Calculated properties

| Compound | Symmetry | Case | Theory | Cell volume per atom [Å3/atom] | measured |
|---|---|---|---|---|---|
| monoclinic CuNb<sub>2</sub>O<sub>6</sub> | P2<sub>1</sub>/c, #14 | - | DFT-r2SCAN | 11.4 | volume = 11.35 Å³/atom (diffraction) |
| InAl<sub>2</sub>Sb<sub>3</sub> | Cmc2<sub>1</sub>, #36 | - | r2SCAN+rVV10 | 30.8 | - |
| Th2SnO5 | P21/m | - | DFT-r2SCAN | 16.2 | - |
| Rb7Hg4TlTe4 | P-43m | - | r2SCAN+rVV10 | 37.5 | - |
| NaCu<sub>3</sub>Ti<sub>4</sub>O<sub>12</sub> | P-1, #2 | - | DFT-r2SCAN | 10.4 | - |
| Ta<sub>2</sub>SiC | P6<sub>3</sub>/mmc, #194 | - | DFT-r2SCAN | 13.7 | - |
| YGaF<sub>6</sub> | R-3, #148 | - | r2SCAN+rVV10 | 13.6 | - |
| Sn<sub>2</sub>TeI<sub>2</sub> | P2<sub>1</sub>/m, #11 | - | r2SCAN+rVV10 | 38.2 | - |
| Cs3LiMo6Se8 | P-1 | - | DFT-r2SCAN | 26.1 | - |
| Ca<sub>3</sub>O | P-3m1, #164 | spin polarisation off | DFT-r2SCAN | 26.0 | - |
| Mo<sub>3</sub>As | I-42m, #121 | - | DFT-r2SCAN | 15.4 | - |
| Nd5Pt3 | P63/mcm | - | DFT-r2SCAN | 26.3 | - |
| LiThCu<sub>4</sub> | F-43m, #216 | - | DFT-r2SCAN | 15.6 | - |
| GaTiF<sub>7</sub> | Imma, #74 | - | DFT-r2SCAN | 14.0 | - |
| KAg<sub>3</sub>Au<sub>2</sub> | P6/mmm, #191 | - | DFT-r2SCAN | 21.7 | - |
| TlIrS<sub>2</sub> | R-3m, #166 | - | DFT-r2SCAN | 20.5 | - |
| Heusler Co<sub>2</sub>NbGa | - | - | DFT-r2SCAN | 13.0 | volume = 13.17 Å³/atom (diffraction) |
| SeO<sub>2</sub> | Pna2<sub>1</sub>, #33 | - | r2SCAN+rVV10 | 15.2 | SeO2 (P42/mbc): volume = 14.75 Å³/atom (286 K, diffraction) |
| La12Cu11CoO36 | P-1 | - | r2SCAN+U | 11.5 | - |
| CaZnO<sub>2</sub> | Pnma, #62 | - | r2SCANh | 11.8 | - |
| Ta<sub>2</sub>Nb<sub>4</sub>SbS<sub>7</sub> | Pm, #6 | - | DFT-r2SCAN | 20.8 | - |
| Cd<sub>3</sub>In<sub>3</sub>As<sub>2</sub>PSe<sub>3</sub> | P3m1, #156 | - | DFT-r2SCAN | 28.2 | - |
| In<sub>4</sub>Ga<sub>2</sub>O<sub>9</sub> | C2/m, #12 | - | DFT-HSE06 | 12.9 | - |
| Sr6Mg20In3 | R-3m | - | DFT-r2SCAN | 27.8 | - |